First-principles data

[r²SCAN] spinel cadmium chromium selenide, -2% uniaxial strain along [111]: net magnetization = 0.86 μB per atom; vs lab value: unstrained CdCr2Se4 (spinel, Fd-3m): saturation moment per atom = 0.86 μB (4.2 K)
[PBEsol] FeCoMn2Ge2 in #187: net magnetization = 0.92 μB per atom
[PBEsol] kappa-AlFe3C: net magnetization = 0.58 μB per atom
[PBE+U] AlMn3Li4O8 in #5: net magnetization = 0.25 μB per atom
[PBE] AlFeCo2 in #225: net magnetization = 1.25 μB per atom; vs lab value: saturation moment per atom = 1.32 μB (low temperature compared to Tc, SQUID magnetometry)
[r²SCAN] Fe3N4 in Fd-3m: net magnetization = 0.17 μB per atom
[PBE] NiFe5 in #65, +0.75% biaxial strain in the (001) plane: net magnetization = 2.30 μB per atom
[PBE] gallium ferrite in #155 (remark: not the ground state): net magnetization = 0.99 μB per atom; vs lab value: FeGaO3 (orthorhombic Pc2_1n, Pna21): saturation moment per atom = 0.09 μB (ceramic, 5 K, vibrating sample magnetometry)
[r²SCAN0] rutile-type iron(II) fluoride, +2% uniaxial strain along [100]: net magnetization = 0.00 μB per atom; vs lab value: FeF2 (amorphous): saturation moment per atom = 1.3 μB (film, approximate; saturated at high field, below 21 K, magnetization)
[r²SCAN] FeCo in #65: net magnetization = 2.38 μB per atom; vs lab value: FeCo (Pm-3m): saturation moment per atom = 2.5 μB (0 K)
[PBE] NiVAs in #216, on the lattice of VNiSb: net magnetization = 0.67 μB per atom
[WC] Ca2TiMnO6 in P4/mmm (remark: not the ground state): net magnetization = 0.30 μB per atom
[PBEsol] Ni9MnFe2 in #65: net magnetization = 1.21 μB per atom
[r²SCAN] CuRh2O4 in Fd-3m: net magnetization = 0.11 μB per atom
[r²SCAN] SnMnO4 in #65: net magnetization = 0.50 μB per atom
[WC] PdNi3 in #25: net magnetization = 0.57 μB per atom; vs lab value: Ni0.75Pd0.25 (alloy, Fm-3m): saturation moment per atom = 0.59 μB